DFT results

BaWS4 (space group I41/amd); vdW-DF3-opt1; cell volume per atom: 31.1 Å³/atom
HfRu2Al (space group R-3m); DFT-PBEsol; cell volume per atom: 14.9 Å³/atom
MgYAlSi2 (space group P3m1); vdW-DF3-opt1; cell volume per atom: 21.0 Å³/atom
ZnAlNO (space group Pmc21); DFT-PBEsol; cell volume per atom: 11.0 Å³/atom
NiAuPb2 (space group P-3m1); DFT (LDA); cell volume per atom: 20.7 Å³/atom
Zr2HfN3 (space group Immm); DFT-HSE06; cell volume per atom: 11.8 Å³/atom
cubic rubidium magnesium chloride; DFT-PBEsol; cell volume per atom: 24.6 Å³/atom [expt.: RbMgCl3 (P63/mmc): volume 25.54 Å³/atom (diffraction)]
Mn3FeNi2 (space group P4/mmm); PET-OMat-S (machine-learned potential); cell volume per atom: 12.1 Å³/atom
Fe6Pt4NiPd (space group I4/mmm); DFT-HSE06; cell volume per atom: 13.8 Å³/atom
Sc8S5O7 (space group C2); DFT-r2SCAN; cell volume per atom: 16.2 Å³/atom
InGaAlP3 (space group Cm); DFT-HSE06; cell volume per atom: 22.1 Å³/atom
hcp Ir (space group P63/mmc); DFT-r2SCAN; cell volume per atom: 14.4 Å³/atom [expt.: Ir (Fm-3m): volume 14.15 Å³/atom (diffraction)]
In2SnPb (space group I-4m2); DFT (LDA); cell volume per atom: 26.3 Å³/atom
BaScHg2Al2 (space group P-3m1); DFT-HSE06; cell volume per atom: 25.3 Å³/atom
Ag2SnS2Te (space group Imm2); DFT-PBEsol; cell volume per atom: 26.2 Å³/atom
K3TeO3F3 (space group R3); MS0; cell volume per atom: 17.5 Å³/atom
ZnPt2In (space group Cmcm); DFT-HSE06; cell volume per atom: 16.0 Å³/atom
Ruddlesden-Popper Ba2ZrO4; DFT-PBEsol; cell volume per atom: 16.6 Å³/atom [expt.: volume 17.16 Å³/atom (diffraction)]
SrTiPt2Al (space group I-4m2); r2SCAN-L; cell volume per atom: 20.4 Å³/atom
CaZrZnGa (space group F-43m); DFT-PBEsol; cell volume per atom: 20.0 Å³/atom
AgSbS (space group C2/m), at 1.5 GPa; revTPSS; cell volume per atom: 22.2 Å³/atom
CaNiC (space group P42/mmc); SevenNet-0 (machine-learned potential); cell volume per atom: 15.3 Å³/atom
Ba2LuPO6 (space group Fm-3m), ε_biax = +1.6% in the (001) plane; HISS+SOC; cell volume per atom: 12.7 Å³/atom
Ca2LaNbO6 (space group R-3); DFT-PBEsol; cell volume per atom: 14.2 Å³/atom